| compound | symmetry | case | functional | remark | result | measured |
|---|---|---|---|---|---|---|
| Co5Ti4Mg | R-3m, No. 166 | - | r2SCAN | - | theoretical electronic band gap 0.00 eV | - |
| In3Sc2 | P4/m, No. 83 | - | r2SCAN | the magnetic order is undecided | highest magnetic moment on any atom 0.11 μB; magnetisation μ_0M 0.03 T; absolute value of the spin polarization at E_F 14 %; E(lowest non-FM order) − E(FM) 1 meV per magnetic atom | - |
| Zn4B6O13 | I-43m | - | HSE06 | - | theoretical minimum direct band gap 5.70 eV | band gap = 5.8 eV |
| Gd2O2Te (gadolinium oxytelluride) | I4/mmm, No. 139 | (103) surface | r2SCAN | - | surface energy γ 0.78 J/m^2 | - |
| MgHgTe2 | R3m | - | r2SCAN | - | bulk elastic modulus 39 GPa | - |
| SnMgNa2 | P63/mmc, No. 194 | - | r2SCAN | - | formation energy -0.28 eV per atom | - |
| SrBa2SeO6 | Fm-3m, No. 225 | - | HSE06 | - | phonon thermal conductivity along a at 300 K from the BTE with HSE06 force constants 2.58 W m-1 K-1; HSE06-BTE κ_l ∥ b at 300 K 2.58 W m-1 K-1; lattice thermal cond. κ_latt ∥ c (T = 300 K, HSE06, Boltzmann eq.) 2.58 W m-1 K-1; Λ at κ_cum/κ_L = 0.5 (HSE06 phonon BTE, 300 K) 3.9 nm; direction-averaged LTC in the isotopically pure limit at 300 K (phonon BTE at the HSE06 level) 2.61 W m-1 K-1; HSE06-BTE ratio of four-phonon to total scattering for heat-conducting modes at T = 300 K 30.0 % | - |
| NbVO5 | Pnma | - | r2SCAN+rVV10 | - | magnetic moment per atom 0.00 μ_B/atom | - |
| InPb4Te5 | I4/mmm, No. 139 | - | r2SCAN, from the Fermi surface | - | ⟨ħω_p⟩ 2.10 eV | - |
| VP2O7 | P21, No. 4 | - | r2SCAN+U | - | volume per atom 12.6 Å³ per atom | volume = 12.38 Å³/atom (diffraction) |
| Cu2Se3 | Fdd2 | - | HSE06+D3 | - | formation energy 0.02 eV per atom | - |
| Al2In2Ba | I4/mmm, No. 139 | - | r2SCAN | - | formation energy -0.36 eV per atom | - |
| InHf5 | Cmmm, No. 65 | - | r2SCAN | - | magnetic moment per atom 0.00 μ_B/atom | - |
| MgTeO4 | P21/c, No. 14 | - | r2SCAN+rVV10 | - | shear modulus of elasticity 98 GPa; Young's modulus 242 GPa | - |
| Sc2CdSe4 | Fd-3m, No. 227 | - | strained cells' levels (r2SCAN, without spin-orbit coupling) | - | valence-band deformation potential 0.9 eV | - |
| In2S3 (indium sulfide) | R-3c, No. 167 | - | HSE06 | - | theoretical minimum direct band gap 1.70 eV; density 4.89 g/cm^3; energy above the convex hull of competing phases 33 meV/atom | In2S3 (β, I41/amd): smallest direct gap = 2.03 eV (300 K, optical), density = 4.61 g/cm³ |